[vdW-DF-cx] Ca3PdAl3Ge2 (P31m), Ga substituting for Ge, 1 in 6 (remark: doubtful: it includes the strain energy of another functional's geometry): substitution energy E_sub = 0.7 eV
[r²SCAN+D3(BJ)-ATM] Sn₃Au₄Sb (#25): atomic volume = 22 Å³ per atom
[optB88-vdW] Ti₄Ba₃O₉ (#166): near-Fermi-level density of states (DOS, window half-width ≈ 0.4 eV) = 0.469 states/eV per atom, spin polarization near the Fermi level = 17.74 %, largest on-site spin moment = 0.589 μB
[PET-MAD-S 1.6+D3(BJ) (machine-learned potential)] HgPb₂S₂I₂ (#12), (010) face, 6.6 Å thin film: specific surface energy = 0.4 J m⁻²
[r²SCAN+rVV10] MnCoLa₂O₆ (#148), (112̄0) face, 10.9 Å thin film: largest on-site spin moment = 2.751 μB
[LDA] CoYGe₂ (#63), (100) face, 10.2 Å thin film (remark: doubtful: it includes the strain energy of another functional's geometry): specific surface energy = 1.7 J m⁻²
[HSE06] Sn₅Te₇ (#164), Sb on the Sn site (SbSn) (site 2 of 3), sublattice concentration 1/15: near-Fermi-level density of states (DOS, window half-width ≈ 0.4 eV) = 0.432 states/eV per atom
[HSE06] GeBi₂Te₄ (#166), W on the Bi site (WBi), sublattice concentration 1/8: computed width of the largest electronic gap close to E_F = 0.621 eV, computed gap between the highest occupied and lowest unoccupied levels = 0.621 eV, total spin moment per cell = 3 μB, largest on-site spin moment = 2.211 μB; vs lab value: undoped GeBi2Te4 (R-3m): band gap = 0.2 eV
[PBEsol] Zn₂SrBa (#160): near-Fermi-level density of states (DOS, window half-width ≈ 0.4 eV) = 0.960 states/eV per atom
[mBJ] SbNO (#9): conduction-band effective mass = 0.73 m0
[PBEsol] Ag₄TeSeS₆ (#1): formation energy referenced to the Cc phases of Ag₂TeS₃ and Ag₂SeS₃ = 2.766 meV atom⁻¹
[PBEsol] NiTiBaAs₂, (100) slab, around 12 Å in thickness: net magnetization = 0.1 μB/atom